Simulation summary

Within HSE, InGa4P5 (space group I-4m2) (on the lattice of InGa4As5) is found to have a theoretical direct gap E_g,dir of 1.468 eV.
Within PET-OMat-S (machine-learned potential), SrCuAg (space group P-6m2) is found to have a frequency of the lowest Γ-point optical mode (negative values denote imaginary frequencies) of 85.69 cm⁻¹.
Within r²SCAN, NbLuS3O (space group C2) (remark: doubtful: the cell and its end members may not have kept one structure) is found to have an energy of mixing ΔE_mix (reference states: LuNbO4 and LuNbS4, both in space group C2/c) of 123.8 meV/atom.
Fe2Al3 (space group P-3m1) (on the lattice of Fe2Ga3) was studied in r²SCAN, where its frequency of the lowest Γ-point optical mode (negative values denote imaginary frequencies) equals 92.94 cm⁻¹.
ReBa2H7 (space group Cm) was studied in r²SCAN, where its min. Re–1NN distance equals 1.683 angstrom and its longest Re–neighbour distance in the first coordination sphere equals 1.790 angstrom.
Within GGA-PBEsol, Hf2BiNaO6 (space group R3) (+3% [11-20] uniaxial strain) (remark: without LO-TO splitting) is found to have a top zone-centre optical mode of 775 cm⁻¹.
As measured, Ti3AlC (Pm-3m) has a bulk modulus of 140.4 GPa (powder). Within r²SCAN, Ti3AlC (space group Pm-3m) is found to have an incompressibility of 162 GPa.
Within PET-OMAD-S+D3(BJ) (machine-learned potential), MgLiKTe2 (space group P3m1) (remark: without LO-TO splitting) is found to have a top zone-centre optical mode of 333 cm⁻¹.
Within HSE06+D3(BJ), Zr3TiSe2Te6 (space group P2/m) is found to have a theoretical energy band gap of 0.00 eV.
As measured, CuAsS (Pnma) has a volume of 19.37 Å³/atom (diffraction). CuAsS (space group P-3m1) was studied in LDA, where its atomic volume equals 18.5 Å³ per atom.
La2AsTe (space group R-3m) was studied in HSE, where its atomic volume equals 31.5 Å³ per atom.
Within r²SCAN, SbP3 (space group R32) (on the lattice of AsP3) is found to have a mean distance to the closest neighbouring atom of 2.367 angstrom and an average Sb-site bond length (3 nearest neighbors) of 2.767 angstrom.
GaPdO2 (space group P63/mmc) was studied in HSE (remark: doubtful: it includes the strain energy of another functional's geometry), where its E_form equals -1.36 eV atom⁻¹.
Measurements on unstrained VPt3 (Pm-3m) find a saturation moment per atom of 0.025 μB (4.2 K, high-field magnetization to 150 kOe). Within r2SCAN+SOC, VPt3 (space group Pm-3m) (-2% uniaxial strain along [111]) (remark: doubtful) is found to have a magnetization M of 0.34 μB/atom.
Within N12-SX, TiSiC2 (space group P-4m2) (+2.4% uniaxial strain along [100], other dimensions held) is found to have a theoretical energy band gap of 1.79 eV.
Within HSE, ordered In0.25Al0.75Sb (space group I-42m) is found to have a theoretical energy band gap of 1.58 eV.